First-principles data

IrLiO4Ti in Imma, no. 74 by HSE06 -> calculated minimum direct energy gap 1.97 eV
BiLi2Mg in F-43m, no. 216 by r2SCAN -> net magnetic moment μ 0.20 μB per atom
CdTe2Zn in P-4m2, no. 115 by HSEsol -> atomic volume 30.9 Å3/atom
Li6Sb4S9 in C2/m by r2SCAN -> calculated band-gap energy 0.57 eV
Ce2O3 in P-3m1 by r2SCAN -> shear modulus 45 GPa, elastic modulus (E) 120 GPa
La2Mn2O3S2 in I4/mmm, no. 139 by r2SCAN -> maximum local moment m_max 3.90 μ_B, magnetisation μ0M 0.00 T, energy advantage of parallel spin alignment over the best alternative arrangement -178 meV per magnetic atom
Cu2MgO4 in Fd-3m, no. 227 by r²SCAN+rVV10 -> E_f -1.32 eV/atom
InNTi2 in P6_3/mmc, no. 194 by PBE -> atomic volume 14.5 Å3/atom
Co3Ga2Sn in Cmmm, no. 65 by r2SCAN -> atomic volume 15.0 Å3/atom
CrMoF6 in R-3 by r2SCAN -> density 4.24 g/cm³, signed distance to the hull of all other phases (positive above) -6 meV atom⁻¹, cohesion energy 4.66 eV/atom
Cr2Cs7F11 in I4/mmm, no. 139 by r²SCAN+U -> net magnetic moment μ 0.00 μB per atom
molybdenum diphosphide in Cmc2_1, no. 36 by r2SCAN -> density 5.92 g/cm³, signed distance to the hull of all other phases (positive above) -23 meV atom⁻¹, cohesion energy 4.69 eV/atom, N(EF) 0.17 per eV per atom
beryllium fluoride in P6_322, no. 182 by r2SCAN -> atomic volume 13.5 Å3/atom; vs experiment: BeF2 (P6222): volume 12.43 Å³/atom (diffraction)
manganese(II) oxide in I-4m2, no. 119 by r²SCAN+rVV10 -> atomic volume 12.6 Å3/atom; vs experiment: MnO (Fm-3m): volume 11.02 Å³/atom (diffraction)
Cu2S in Fm-3m by r2SCAN -> density 6.26 g/cm³, signed distance to the hull of all other phases (positive above) 97 meV atom⁻¹, cohesion energy 3.71 eV/atom; vs experiment: density 5.6 g/cm³ (β, cubic CaF2 type); Cu2S (phase not stated): cohesive energy 3.55 eV per atom (heats of formation)
Co2Ni4O11U2 in I4/mmm, no. 139 by r²SCAN+U -> maximum local moment m_max 2.54 μ_B, magnetisation μ0M 0.00 T, energy advantage of parallel spin alignment over the best alternative arrangement -56 meV per magnetic atom